- orthorhombic Fe3In2Si4 (space group Cmcm): DFT (PBEsol) DOS within ~0.4 eV of EF 0.422 states/eV per atom, VRH shear modulus G 77.36 GPa, Young's modulus E in the Hill approximation 199.7 GPa, Poisson's ratio (Hill) 0.291, polycrystalline longitudinal sound velocity 6.169 km/s, aggregate shear-wave velocity VS 3.351 km/s
- Co4Pd3 (space group I4/mmm): v2-sregTM magnetization M 1.15 μB per atom
- Ba2Fe3O5 (space group Immm): SevenNet-0 (machine-learned potential) VRH shear modulus G 32.53 GPa, Young's modulus E in the Hill approximation 87.50 GPa, Poisson's ratio (Hill) 0.345, polycrystalline longitudinal sound velocity 4.897 km/s, aggregate shear-wave velocity VS 2.383 km/s, elastic-constant Debye temperature TD 322.2 K
- C6H10N2O4 (space group Ibam), at 2 GPa: rVV10 conduction-band effective mass 3.40 m₀
- orthorhombic C3Si2 (space group Imma): r2SCAN meta-GGA DOS within ~0.2 eV of EF 0.106 states/eV per atom
- tetragonal CaVIrGe2 (space group I-4m2): DFT-LDA wavenumber of the lowest-lying optical phonon at the Brillouin zone centre (negative if imaginary) 45.57 cm⁻¹
- triclinic SeS (space group P1), at 1.5 GPa: MGGAC conduction-band effective mass 0.83 m₀
- monoclinic Ti4CoNiAl5 (space group Pm), biaxially strained by -1% in the (010) plane: EAM (force field) (remark: doubtful: it relaxed to a cell whose proportions differ from the given one's by over 8%) volume 16.3 Å³/atom
- monoclinic As2Se3 (space group C2/m): B3LYP calculated bandgap energy 1.50 eV [observed: As2Se3 (P21/c): band gap = 1.99 eV (single crystal, 10 K, electroabsorption)]
- Ti5In2 (space group C2/m), -1% uniaxial strain along [001]: DFT (PBEsol) volume 17.5 Å³/atom
- trigonal WSn4C5 (space group P3m1): rSCAN calculated bandgap energy 0.00 eV
- orthorhombic F (space group Fmmm), at 2 GPa: DFT-LDA direction-averaged hole mass mh (harmonic mean) 1.372 m₀
- hexagonal CrPdP (space group P-62m), 120° spin structure: r2SCAN meta-GGA magnetization M 0.00 μB per atom
- V5RuGe2 (space group P-4m2), -2.4% uniaxial strain along [100]: HSE06 hybrid DFT DOS within ~0.2 eV of EF 0.372 states/eV per atom, strain-induced change in total energy 8.630 meV per atom, stress along the uniaxial loading direction (positive for tension) -9.208 GPa
- Mg3Co4Ga (space group P4/mmm), on the lattice of Mg3Rh4Ga: rMS-RPBEl (remark: doubtful: the cell isn't fully relaxed) DOS within ~0.2 eV of EF 0.801 states/eV per atom, near-EF spin polarization -49.58 %, maximum site-projected spin moment 1.498 μB
- LaRuOsSi2 (space group I-4m2): AM05 DOS within ~0.2 eV of EF 0.450 states/eV per atom
- triclinic C17H10N5O8Se4 (space group P-1), constrained to the C17H10N5O8S4 lattice: HSE12s calculated Eg^dir 1.027 eV, direction-averaged hole mass mh (harmonic mean) 1.705 m₀
- Fe6SnGe (space group P4/mmm): PBEsol+DMFT highest long-lived on-site d-electron moment in the paramagnetic (PM) phase 2.021 μB, largest instantaneous d-shell magnetic moment 2.439 μB
- cubic ZnN (space group F-43m): WC calculated bandgap energy 0.00 eV
- orthorhombic Ir2Rh4Al3Ga3 (space group Pmmm), under uniaxial strain of +0.8% in the [100] direction: HSE06 hybrid DFT (remark: doubtful: the average over energy may be far from the value at the Fermi level itself, and can even change the other way) DOS within ~0.4 eV of EF 0.234 states/eV per atom
- Sr2TaNO3 (space group Immm), at 2 GPa: DFT (PBEsol) volume 14.4 Å³/atom
- Hg4Se3Te (space group R3m): OFR2 volume 30.5 Å³/atom
- orthorhombic InVO4: HSE06 hybrid DFT elastic-constant Debye temperature TD 437.6 K
- tetragonal Cs2ScI5 (space group P4/mmm): HSE06 hybrid DFT c33 29.67 GPa, c44 1.69 GPa, Poisson's ratio (Hill) 0.312, polycrystalline longitudinal sound velocity 1.782 km/s, aggregate shear-wave velocity VS 0.932 km/s, elastic-constant Debye temperature TD 83.28 K